[r2SCAN+D4] LiKSO4 (space group I-4): volume per atom = 15.6 Å^3/atom [measured: LiKSO4 (P63): volume 14.12 Å³/atom (diffraction)]
[r2SCAN+SOC] Nb6CN5 (space group P-6m2): volume per atom = 11.0 Å^3/atom
[rVV10] ordered ZrTe0.75Se0.25 (space group I4mm): volume per atom = 25.4 Å^3/atom
[Stillinger-Weber (force field)] CdZn3Te3Se (space group Pmm2): volume per atom = 28.2 Å^3/atom
[DFT (PBEsol)] TiSe2 (space group P21/m): volume per atom = 21.5 Å^3/atom [measured: TiSe2 (P-3m1): volume 21.80 Å³/atom (diffraction)]
[DFT (PBEsol)] Ti2Ni (space group I4/mmm), +1.2% biaxial strain in the (001) plane: volume per atom = 14.2 Å^3/atom [measured: unstrained Ti2Ni (Fd-3m): volume 15.11 Å³/atom (diffraction)]
[HSE06 hybrid DFT] PdAuAgIn (space group I-4m2): volume per atom = 17.5 Å^3/atom
[DFT (PBEsol)] InTe (space group Fm-3m), +1.2% biaxial strain in the (111) plane: volume per atom = 29.5 Å^3/atom [measured: unstrained InTe (Fm-3m): volume 29.22 Å³/atom (diffraction)]
[r2SCAN meta-GGA] L11 PdAg (space group R-3m): volume per atom = 15.9 Å^3/atom
[r2SCAN+D4] GaS (space group R3m), +3% biaxial strain in the (0001) plane: volume per atom = 22.4 Å^3/atom [measured: unstrained GaS (P63/mmc): volume 21.57 Å³/atom (diffraction)]
[r2SCAN meta-GGA] Sc3In2Al (space group P4/mmm): volume per atom = 21.3 Å^3/atom
[HSE06 hybrid DFT] InAl3P2Sb2 (space group R3m): volume per atom = 26.0 Å^3/atom